Simulation summary

hexagonal Nb$_4$B$_2$SnS (P-6m2, No. 187) | PBEsol | volume per atom: 15 Å3/atom
triclinic Pb$_4$Cd$_2$O$_4$BrCl$_3$ (P1, No. 1) | rVV10 | volume per atom: 23 Å3/atom
tetragonal Au$_7$CuAl$_2$ (I4/mmm, No. 139) | PET-OMAD-S (machine-learned potential) (remark: doubtful: it relaxed to a cell whose proportions differ from the given one's by over 8%) | volume per atom: 17 Å3/atom
Cs4SeSO6 (P3m1) | SevenNet-l3i5 (machine-learned potential) | volume per atom: 25 Å3/atom
Ta4VGe3 (I4/mcm) | r2SCAN | volume per atom: 16 Å3/atom
orthorhombic PbGe$_{11}$O$_{16}$ (C222, No. 21) | PBEsol | volume per atom: 14 Å3/atom
rhombohedral Zr$_3$TiTe$_8$ (R-3m, No. 166) | rVV10 | volume per atom: 32 Å3/atom
cubic ZrCd$_3$ (Pm-3m, No. 221) | PBEsol | volume per atom: 20 Å3/atom; vs expt.: ZrCd3 (P4/mmm): volume = 20.99 Å³/atom (diffraction)
tetragonal V$_8$Al (I4/mmm, No. 139) | r2SCAN | volume per atom: 14 Å3/atom
tetragonal Ti$_4$AuIn$_3$ (P4/mmm, No. 123) | PBEsol | volume per atom: 18 Å3/atom
tetragonal CeIr$_2$B$_2$C (I4/mmm, No. 139) | SG4 | volume per atom: 12 Å3/atom; vs expt.: volume = 12.79 Å³/atom (diffraction)
LiAgCuPS4 (Aem2) | PET-OMat-S+D3(BJ) (machine-learned potential) | volume per atom: 19 Å3/atom
rhombohedral Ba$_3$CaSr$_4$Cd$_8$ (R3m, No. 160) | r2SCAN | volume per atom: 41 Å3/atom
CsSrCl3 (P4/mbm) | PBEsol | volume per atom: 34 Å3/atom
tetragonal VWGeSi$_3$ (P4mm, No. 99) | PBEsol | volume per atom: 13 Å3/atom
orthorhombic Zr$_5$In (Cmmm, No. 65) | r2SCAN | volume per atom: 23 Å3/atom
orthorhombic CaNbIr$_2$Zn (F222, No. 22) | PBEsol | volume per atom: 19 Å3/atom
monoclinic Hf$_3$TaS$_2$Se$_6$ (P2/m, No. 10) | rVV10 | volume per atom: 24 Å3/atom
orthorhombic IrSn$_3$Pb (Aem2, No. 39) | r2SCAN | volume per atom: 24 Å3/atom
Cs2MoO2S2 (C2/c) | r2SCAN | volume per atom: 29 Å3/atom
RbK2I3 (Immm) | HSE06 | volume per atom: 48 Å3/atom
rhombohedral Al$_8$As$_3$PSb$_4$ (R-3m, No. 166) | r2SCAN | volume per atom: 20 Å3/atom
orthorhombic Ru$_4$CoNi$_3$ (Imm2, No. 44) | PET-OMat-S (machine-learned potential) | volume per atom: 12 Å3/atom
tetragonal Hf$_5$AlPb$_2$ (I4/mcm, No. 140) | PBEsol | volume per atom: 21 Å3/atom
Ni3PdTi4 (Cm) | PBEsol | volume per atom: 14 Å3/atom
double perovskite LiLa$_2$SbO$_6$ | MACE-MPA-0 (machine-learned potential) | volume per atom: 13 Å3/atom; vs expt.: volume = 12.81 Å³/atom (diffraction)
CuCd2GaSe4 (Fmm2) | r2SCAN | volume per atom: 25 Å3/atom
monoclinic ScCl$_2$Br (C2/m, No. 12) | r2SCAN+D3(BJ) | volume per atom: 27 Å3/atom
monoclinic ZrW$_2$O$_8$ (C2/c, No. 15) | PBEsol | volume per atom: 13 Å3/atom; vs expt.: ZrW2O8 (P213): volume = 17.44 Å³/atom (diffraction)
hcp Ag (P63/mmc) | PET-OMAD-S (machine-learned potential) | volume per atom: 17 Å3/atom; vs expt.: volume = 17.81 Å³/atom (diffraction)
Ga2GeO5 (Cmcm) | r2SCAN | volume per atom: 11 Å3/atom
triclinic CuC$_4$NH$_3$I (P-1, No. 2) | rev-vdW-DF2 | volume per atom: 13 Å3/atom